First-principles data

B2 NiAl [No. 221] was studied in EAM (force field) (remark: without LO-TO splitting), where its maximum zone-center phonon frequency (no LO-TO splitting) equals 273 cm⁻¹.
In1 Sb1 [No. 216] (at the lattice parameters of GaSb) was studied in vdW-DF-C09 (remark: without LO-TO splitting), where its maximum zone-center phonon frequency (no LO-TO splitting) equals 225 cm⁻¹. Experiment gives unstrained In1 Sb1 (zinc blende, F-43m) a highest zone-centre phonon of 180 cm⁻¹ (Raman spectroscopy).
K1 Na1 Te1 [No. 129] was studied in LDA (remark: without LO-TO splitting), where its maximum zone-center phonon frequency (no LO-TO splitting) equals 194 cm⁻¹.
TiMo3Al2C2 [P3m1] was studied in PBEsol (remark: without LO-TO splitting), where its maximum zone-center phonon frequency (no LO-TO splitting) equals 695 cm⁻¹.
Within PBEsol, O4 Ta1 Tl3 [No. 217] (remark: without LO-TO splitting) is found to have a maximum zone-center phonon frequency (no LO-TO splitting) of 798 cm⁻¹.
Within PBEsol, Hf1 N1 [No. 194] (at the lattice parameters of NbN) (remark: without LO-TO splitting) is found to have a maximum zone-center phonon frequency (no LO-TO splitting) of 685 cm⁻¹.
Within PBEsol, L12 ScAl3 [Pm-3m] (at 10 GPa) (remark: without LO-TO splitting) is found to have a maximum zone-center phonon frequency (no LO-TO splitting) of 388 cm⁻¹.
Within LDA, Pd3Pb [Pm-3m] (remark: without LO-TO splitting) is found to have a maximum zone-center phonon frequency (no LO-TO splitting) of 193 cm⁻¹.
Within PBEsol, Lu [P63/mmc] (remark: without LO-TO splitting) is found to have a maximum zone-center phonon frequency (no LO-TO splitting) of 127 cm⁻¹.
Within r2SCAN, C1 Mo2 N1 Ta2 [No. 119] (remark: without LO-TO splitting) is found to have a maximum zone-center phonon frequency (no LO-TO splitting) of 665 cm⁻¹.
rock-salt TaC [Fm-3m] (+1% biaxial strain in the (001) plane) was studied in PBEsol (remark: without LO-TO splitting), where its maximum zone-center phonon frequency (no LO-TO splitting) equals 572 cm⁻¹.
dolomite-type Cd0.5Mg0.5CO3 [No. 148] was studied in PET-OMAD-S (machine-learned potential) (remark: without LO-TO splitting), where its maximum zone-center phonon frequency (no LO-TO splitting) equals 1404 cm⁻¹.
Within PBEsol, CsCl-type BePd (remark: without LO-TO splitting) is found to have a maximum zone-center phonon frequency (no LO-TO splitting) of 383 cm⁻¹.
Within PBEsol, rock-salt LaS [Fm-3m] (-1.6% biaxial strain in the (001) plane) (remark: without LO-TO splitting) is found to have a maximum zone-center phonon frequency (no LO-TO splitting) of 291 cm⁻¹.
Within PET-MAD-S 1.6 (machine-learned potential), marcasite-type RuAs2 (biaxially strained by +2% in the (001) plane, cell otherwise fixed) (remark: without LO-TO splitting) is found to have a maximum zone-center phonon frequency (no LO-TO splitting) of 294 cm⁻¹.
ordered InP0.5As0.5 [No. 122] was studied in LDA (remark: without LO-TO splitting), where its maximum zone-center phonon frequency (no LO-TO splitting) equals 324 cm⁻¹.
ordered Mg0.5Zn0.5Se [No. 156] was studied in LDA (remark: without LO-TO splitting), where its maximum zone-center phonon frequency (no LO-TO splitting) equals 300 cm⁻¹.
Al1 B2 N3 [No. 119] (ε_biax = +1% in the (100) plane) was studied in PBEsol (remark: without LO-TO splitting), where its maximum zone-center phonon frequency (no LO-TO splitting) equals 1089 cm⁻¹.
Within r2SCAN, TaWTi2 [F-43m] (on the lattice of TaWMo2) (remark: doubtful; without LO-TO splitting) is found to have a maximum zone-center phonon frequency (no LO-TO splitting) of 269 cm⁻¹.
Within PBEsol, sulvanite-type Cu3NbSe4 (remark: without LO-TO splitting) is found to have a maximum zone-center phonon frequency (no LO-TO splitting) of 315 cm⁻¹.
Within PBEsol, FeSi-type OsSi [No. 198] (remark: without LO-TO splitting) is found to have a maximum zone-center phonon frequency (no LO-TO splitting) of 478 cm⁻¹.
Li2PtIn [F-43m] was studied in PBEsol (remark: without LO-TO splitting), where its maximum zone-center phonon frequency (no LO-TO splitting) equals 383 cm⁻¹.
Within LAK, sphalerite-type CdTe (remark: without LO-TO splitting) is found to have a maximum zone-center phonon frequency (no LO-TO splitting) of 130 cm⁻¹. When CdTe (F-43m) is measured, the highest zone-centre phonon is 141 cm⁻¹ (Raman scattering).
Within PET-OMat-S (machine-learned potential), B1 Ge1 Li1 O4 [No. 82] (remark: without LO-TO splitting) is found to have a maximum zone-center phonon frequency (no LO-TO splitting) of 893 cm⁻¹.
Within PBEsol, wurtzite SiC (remark: without LO-TO splitting) is found to have a maximum zone-center phonon frequency (no LO-TO splitting) of 829 cm⁻¹. When SiC (3-layer polytype, F-43m) is measured, the highest zone-centre phonon is 795 cm⁻¹ (Raman).
C2 Mo1 Nb1 Ta1 [No. 160] was studied in r2SCAN (remark: without LO-TO splitting), where its maximum zone-center phonon frequency (no LO-TO splitting) equals 625 cm⁻¹.
Within PBEsol, Zn3NSb [Pm-3m] (remark: without LO-TO splitting) is found to have a maximum zone-center phonon frequency (no LO-TO splitting) of 343 cm⁻¹.
CsCl-type TiRu was studied in PBEsol (remark: without LO-TO splitting), where its maximum zone-center phonon frequency (no LO-TO splitting) equals 229 cm⁻¹.
Within PET-OMat-S (machine-learned potential), Ag3 Rh1 [No. 187] (remark: without LO-TO splitting) is found to have a maximum zone-center phonon frequency (no LO-TO splitting) of 189 cm⁻¹.
Within PBEsol, antifluorite Mg2Sn [No. 225] (biaxially strained by +3% in the (001) plane, cell otherwise fixed) (remark: without LO-TO splitting) is found to have a maximum zone-center phonon frequency (no LO-TO splitting) of 209 cm⁻¹. As measured, unstrained Mg2Sn (antifluorite, Fm-3m) has a highest zone-centre phonon of 221 cm⁻¹ (ceramic, 300 K, Raman spectroscopy).
Al2 Ir1 Rh1 [No. 123] was studied in PBEsol (remark: without LO-TO splitting), where its maximum zone-center phonon frequency (no LO-TO splitting) equals 343 cm⁻¹.
hcp Re (ε_biax = +1.2% in the (0001) plane) was studied in PET-OMAD-S (machine-learned potential) (remark: without LO-TO splitting), where its maximum zone-center phonon frequency (no LO-TO splitting) equals 150 cm⁻¹.